First-principles data

Q: What does r2SCAN give for Co5Be4Al in P4/mmm?
A: The formation energy is -0.2 eV per atom.

Task: estimate the r2SCANh result for Be7Ge8SiP16 in P-4.
Answer: formation energy -0.3 eV per atom

Q: What does r2SCAN give for Ca2Pt3O8 in R-3m?
A: The formation energy is -1.5 eV per atom.

Q: What does HSE06 give for NaYSiO4 in Pnma?
A: The formation energy is -3.1 eV per atom.

Q: What does r2SCAN give for Zr5Sn3 in P63/mcm?
A: The formation energy is -0.6 eV per atom.
When it is measured, the formation enthalpy is -570 kJ/mol.

Task: estimate the r2SCAN result for Fe3GaTe2 in P63/mmc.
Answer: formation energy -0.1 eV per atom

Task: estimate the r2SCAN result for ordered ZnSn0.5Ge0.5N2 in Pmn21.
Answer: formation energy -0.2 eV per atom

Q: What does r2SCAN+rVV10 give for Cs4Ca4La10Te15 in P-3m1?
A: The formation energy is -1.7 eV per atom.

Task: estimate the r2SCAN+U result for CuVO3 in P-1.
Answer: formation energy -1.8 eV per atom

Q: What does r2SCAN+rVV10 give for Si2B7C2P7 in P3m1?
A: The formation energy is -0.4 eV per atom.

Q: What does r2SCAN+rVV10 give for In4TeSe5 in P2?
A: The formation energy is -0.6 eV per atom.

Q: What does HSE06 give for YB3C3 in P6322?
A: The formation energy is -0.3 eV per atom.

Q: What does r2SCAN give for FeOsIrGe in F-43m?
A: The formation energy is 0.0 eV per atom.

Q: What does r2SCAN+rVV10 give for CdPdSn2O6 in Cmmm?
A: The formation energy is -1.6 eV per atom.

Q: What does r2SCAN give for Na3Ta8N12 in C2/m?
A: The formation energy is -1.2 eV per atom.

Q: What does r2SCANh give for ScAsS in Pnma?
A: The formation energy is -1.5 eV per atom.